Computed values

In experiments on LaZn2 (Imma), a = 4.677, b = 7.615, c = 7.749 Å (diffraction, on the paper's own axes). According to r2SCAN, LaZn2 [Imma] has a lattice constant a of 4.674 Å, a lattice constant b of 7.622 Å, a lattice constant c of 7.432 Å, a density of 6.765 g/cm³ and a mean distance to the nearest neighbour of 2.794 Å.

At the PBE level, Ta2Nb3N5 [Cm] (+1% biaxial strain in the (001) plane) shows a lattice constant a of 12.77 Å, a lattice constant b of 2.987 Å, a lattice constant c of 5.845 Å, a density of 10.64 g/cm³, a mean distance to the nearest neighbour of 2.227 Å and a shortest distance from Nb to its first shell of neighbours of 2.223 Å.

As measured, unstrained SiO2 (β-quartz, P6222) has a = 5.01, c = 5.446 Å and a density of 2.53 g/cm³ (high-temperature form). According to r2SCAN, SiO2 [P6422] (-2.4% biaxial strain in the (0001) plane) has a lattice constant a of 4.938 Å, a lattice constant c of 5.695 Å, a density of 2.489 g/cm³, a mean distance to the nearest neighbour of 1.603 Å, a shortest distance from O to its first shell of neighbours of 1.603 Å and a longest distance from O to its first shell of neighbours of 1.603 Å.

According to r2SCAN, ordered Hg0.125Zn0.875Se0.125Te0.875 [Pm] (+1% uniaxial deformation along [001]) has a lattice constant a of 7.462 Å, a lattice constant b of 4.304 Å, a lattice constant c of 14.34 Å, a density of 5.877 g/cm³, a mean distance to the nearest neighbour of 2.624 Å and a shortest distance from Te to its first shell of neighbours of 2.627 Å.

At the PBE level, ordered Sn0.3Ge0.3Si0.4 [Imm2] shows a lattice constant a of 4.141 Å, a lattice constant b of 4.179 Å, a lattice constant c of 29.74 Å, a density of 4.430 g/cm³ and a mean distance to the nearest neighbour of 2.510 Å.

According to PBE+D3(BJ), ordered In0.5Ga0.5Se [P-6m2] has a lattice constant a of 3.897 Å, a lattice constant c of 16.40 Å, a density of 5.274 g/cm³ and a mean distance to the nearest neighbour of 2.557 Å.

According to PBE+U, NaCoSiO4 [Pnma] has a lattice constant a of 10.04 Å, a lattice constant b of 6.299 Å and a lattice constant c of 4.989 Å.

At the LDA level, Ni3Ag3Sn2 [Pmm2] shows a lattice constant a of 4.382 Å, a lattice constant b of 5.620 Å, a lattice constant c of 4.803 Å, a density of 10.35 g/cm³ and a mean distance to the nearest neighbour of 2.681 Å.